ScO2 [C2/m] | vdW-DF2 | atomic volume: 11.3 Å³/atom
KCN5O2 [Cc], -0.5% biaxial strain in the (001) plane | DFT-PBEsol | atomic volume: 13.9 Å³/atom
La$_{2}$CuN$_{3}$ [Immm], -1.2% biaxial strain in the (100) plane | DFT-PBEsol | atomic volume: 14.4 Å³/atom
CoNiCu4Al4 [Cm] | AM05 | DOS within ~0.2 eV of E$_{F}$: 0.539 states/eV per atom
Fe$_{3}$C [R-3c], spins parallel | DFT (LDA) | calculated band gap: 0.00 eV; vs expt.: Fe3C (Pnma): band gap = 0 eV (a metal, no gap)
RuNiAl2 [P4/mmm] | MACE-MPA-0 (machine-learned potential) | lowest zone-center optical phonon frequency (negative if imaginary): 151.0 cm⁻¹
MnCo$_{3}$ [P-6m2] | PET-OMat-S (machine-learned potential) | stiffness matrix element C44: 91.59 GPa | Poisson's ratio (Voigt–Reuss–Hill average): 0.010 | v$_{L}$ (polycrystal): 4.859 km s⁻¹ | polycrystalline shear wave velocity: 3.419 km s⁻¹ | Debye characteristic temperature from elastic data: 501.9 K
Y$_{3}$PdNiCuSi$_{3}$ [P-6], -2.4% biaxial strain in the (0001) plane | r2SCAN+rVV10 | DOS within ~0.2 eV of E$_{F}$: 0.343 states/eV per atom | strain energy per atom: 10.31 meV per atom | average in-plane stress (σ$_{xx}$ + σ$_{yy}$)/2 (tensile > 0): -4.129 GPa
ordered In$_{0.5}$Ga$_{0.5}$As$_{0.5}$Sb$_{0.5}$ [P4/mmm] | HSE12 | DOS within ~0.2 eV of E$_{F}$: 0.410 states/eV per atom | average Fermi velocity: 10.48 10⁵ m/s
Zr3Ti5Si8 [Pm] | AM05 | DOS within ~0.4 eV of E$_{F}$: 0.390 states/eV per atom
NiAgCuAl [Pmmm] | DFT-PBEsol | DOS within ~0.2 eV of E$_{F}$: 0.426 states/eV per atom | average Fermi velocity: 5.856 10⁵ m/s
TaMo [Pm-3m], on the lattice of MoW | DFT-PBEsol | DOS within ~0.2 eV of E$_{F}$: 0.522 states/eV per atom | average Fermi velocity: 8.963 10⁵ m/s
Hf3TaC4 [Pm-3m] | DFT (LDA) | Poisson's ratio (Voigt–Reuss–Hill average): 0.206 | v$_{L}$ (polycrystal): 6.506 km s⁻¹ | polycrystalline shear wave velocity: 3.960 km s⁻¹ | Debye characteristic temperature from elastic data: 574.5 K
Au$_{3}$Sb [Pm-3m] | MS-PBEl | DOS within ~0.2 eV of E$_{F}$: 0.305 states/eV per atom | average Fermi velocity: 10.15 10⁵ m/s
CO$_{2}$ [P4$_{2}$/mnm] | SevenNet-l3i5+D3(BJ) (machine-learned potential) | atomic volume: 14.3 Å³/atom; vs expt.: CO2 (Pa-3): volume = 14.82 Å³/atom (150 K, diffraction)
C$_{3}$H$_{5}$N$_{9}$ [P-1], -2% biaxial strain in the (001) plane | HSE06+D3 | calculated band gap: 4.65 eV
AcLaTl$_{2}$Te$_{3}$Se [C2/m], +0.5% biaxial strain in the (001) plane | PBE0 | calculated band gap: 2.49 eV
WC-type NbN, +3% shear strain between [0001] and [11-20] | DFT (LDA) | DOS within ~0.2 eV of E$_{F}$: 0.133 states/eV per atom | strain energy per atom: 7.347 meV per atom | shearing stress: 7.392 GPa
TiSiO$_{4}$ [I-4m2] | sX-LDA | calculated band gap: 3.63 eV
BaNiF$_{6}$ [R-3m], +1.5% biaxial strain in the (0001) plane | DFT-HSE06 | calculated band gap: 4.00 eV
W2Mo2S5Te3 [P3m1], -1.6% uniaxial strain along [11-20] | PET-OMat-S+D3(BJ) (machine-learned potential) | strain energy per atom: 2.793 meV per atom | uniaxial normal stress (compression negative): -2.820 GPa
tialite (Al$_{2}$TiO$_{5}$) | HISS | polycrystalline shear wave velocity: 5.423 km s⁻¹ | Debye characteristic temperature from elastic data: 835.4 K
CoCl$_{2}$ [Fm-3m] | rev-vdW-DF2 (remark: not the ground state) | atomic volume: 18.4 Å³/atom; vs expt.: CoCl2 (R-3m): volume = 21.09 Å³/atom (diffraction)
Al$_{3}$Cu$_{7}$ [Cm] | DFT-HSE06 | calculated band gap: 0.00 eV